Q: What does r2SCAN give for ZnSnO₃ (P2/c, #13)?
A: The lowest optical-branch frequency at the BZ center (negative for an imaginary mode) is 47.47 cm^-1.

Task: estimate the PBE result for LiGaS₂ (P3m1, #156).
Answer: V/N 21 Å3/atom
As measured, LiGaS2 (Pna21) has a volume of 20.01 Å³/atom (diffraction).

Task: estimate the HSE06@PBE result for c-BP (-1.5% uniaxial strain along [111]).
Answer: calculated Eg 1.8 eV
In experiments on unstrained BP (F-43m), the band gap is 2.1 eV.

Task: estimate the PBEsol result for WO₃ (Pm3̄m, #221) (-3% uniaxial strain along [110]).
Answer: energy difference ΔE with respect to the unstrained lattice 9.108 meV/atom and uniaxial stress σ (positive in tension) -6.979 GPa

Task: estimate the PBEsol result for Nb4Zn3Al6Si3 (Pmm2) (+2% biaxial strain in the (010) plane).
Answer: V/N 15 Å3/atom

Q: What does PBEsol give for Ta₃Nb₂C₅ (R3̄m, #166) (+1% uniaxial strain along [11-20])?
A: The V/N is 11 Å3/atom.

Task: estimate the PBE result for TiSn₃S₆Se₂ (Cm, #8) (remark: doubtful: it includes the strain energy of another functional's geometry).
Answer: formation energy per atom -0.5 eV/atom

Task: estimate the r2SCAN result for TiRe (Cmmm, #65).
Answer: electronic DOS in a window of about ±0.2 eV centered on the Fermi energy 0.933 states/eV per atom and ⟨vF⟩ 4.713 10⁵ m/s

Task: estimate the PBE result for InGaAl₂N₄ (P3m1, #156) (+1% biaxial strain in the (0001) plane).
Answer: cell parameter a 3.283 angstrom, unit cell dimension c 10.62 angstrom, D_calc 4.937 g/cm3, mean NN distance 1.949 angstrom, minimum distance from Al to its nearest neighbors 1.883 angstrom and maximum first-shell Al–neighbour separation r_max 1.974 angstrom

Q: What does PBEsol give for Au₅Pb₂O₆ (P3̄1m, #162) (remark: doubtful: it includes the strain energy of another functional's geometry)?
A: The formation energy per atom is -0.3 eV/atom.

Task: estimate the PBE result for MgGePSb (R3m, #160) (remark: doubtful).
Answer: ⟨vF⟩ 3.302 10⁵ m/s

Q: What does PBE+D3(BJ) give for Mo₄Te₃S₅ (Cm, #8)?
A: The direction-averaged hole mass mh (harmonic mean) is 1.116 mₑ.

Q: What does PBE give for hexagonal MnNiGe (P63/mmc) (-2% biaxial strain in the (0001) plane)?
A: The electronic DOS in a window of about ±0.2 eV centered on the Fermi energy is 0.651 states/eV per atom, the near-EF spin polarization is -9.44 %, the largest on-site spin moment is 2.726 Bohr magnetons, the energy difference ΔE with respect to the unstrained lattice is 10.60 meV/atom and the average of the two in-plane principal stresses (tension taken as positive) is -7.019 GPa.

Q: What does PBE give for ZrTi₆N₇ (R3̄m, #166) (+0.75% uniaxial strain along [1-100])?
A: The unit cell dimension c is 52.05 angstrom, the D_calc is 5.663 g/cm3, the mean NN distance is 2.140 angstrom, the minimum distance from Zr to its nearest neighbors is 2.254 angstrom, the maximum first-shell Zr–neighbour separation r_max is 2.259 angstrom and the ⟨ε⊥⟩ is -0.188 %.

Task: estimate the PET-OMat-S+D3(BJ) (machine-learned potential) result for Cd₂ZnSTe₂ (Imm2, #44) (+1% biaxial strain in the (001) plane).
Answer: energy difference ΔE with respect to the unstrained lattice 0.896 meV/atom and average of the two in-plane principal stresses (tension taken as positive) 0.471 GPa

Task: estimate the HSE06@PBE result for a freestanding sheet of HfSeO (remark: doubtful).
Answer: E_vac − E_CBM 2.0 eV

Task: estimate the PET-OMAD-S+D3(BJ) (machine-learned potential) result for BiSbSe₃ (R3m, #160).
Answer: V/N 26 Å3/atom

Task: estimate the r2SCAN result for rutile HfO₂.
Answer: calculated Eg^dir 4.532 eV
When HfO2 (monoclinic, P21/c) is measured, the smallest direct gap is 5.61 eV (powder, 300 K, diffuse reflectance).

Q: What does PBE give for GaAlN₂ (P3m1, #156) (-3% biaxial strain in the (0001) plane, other dimensions held)?
A: The mean NN distance is 1.888 angstrom, the minimum distance from Ga to its nearest neighbors is 1.907 angstrom and the maximum first-shell Ga–neighbour separation r_max is 1.955 angstrom.

Q: What does PBE+U give for Li₃AgMn₂O₆ (C2/m, #12)?
A: The formation energy per atom is -1.8 eV/atom.

Task: estimate the revPBE+D3(BJ) result for Ga₂SeS (P6̄m2, #187) (+1% uniaxial strain along [1-100]).
Answer: effective mass of electrons 0.17 mₑ

Task: estimate the PBEsol result for MnFe₅ (P2/m, #10) (+1% biaxial strain in the (010) plane, other dimensions held).
Answer: mean NN distance 2.418 angstrom, minimum distance from Mn to its nearest neighbors 2.418 angstrom and maximum first-shell Mn–neighbour separation r_max 2.428 angstrom

Task: estimate the MS2 result for Ge3SiO8 (P2/m).
Answer: calculated Eg 2.2 eV

Task: estimate the LDA result for MnMoGe₂ (P2₁, #4) (+2% biaxial strain in the (001) plane, other dimensions held).
Answer: net magnetization 0.6 μ_B/atom

Task: estimate the PBE result for NbCrP (Pnma).
Answer: net magnetization 0.5 μ_B/atom

Q: What does PET-OMat-S (machine-learned potential) give for HfZrO₄ (P2₁/m, #11) (-1.2% biaxial strain in the (010) plane)?
A: The V/N is 11 Å3/atom.

Task: estimate the PBE result for CdZnGa₄O₈ (F4̄3m, #216) (on the lattice of CdZnIn4O8).
Answer: mean NN distance 2.162 angstrom and ⟨d⟩ from the Ga site to its 6 NNs 2.154 angstrom

Task: estimate the PBE result for SrTiSi₂ (Pmc2₁, #26) (at 2 GPa).
Answer: electronic DOS in a window of about ±0.2 eV centered on the Fermi energy 0.834 states/eV per atom

Task: estimate the PBE+U result for Li2Ni2F7 (Ima2).
Answer: largest on-site spin moment 2.320 Bohr magnetons

Task: estimate the PET-MAD-S 1.6 (machine-learned potential) result for YScIn2N4 (Pmmm).
Answer: V/N 13 Å3/atom

Q: What does LDA give for Sc₂Se₂Te (R3̄m, #166)?
A: The bulk elastic modulus is 42 GPa.

Q: What does PBEsol give for MgZn₄O₅ (R3m, #160)?
A: The V/N is 12 Å3/atom.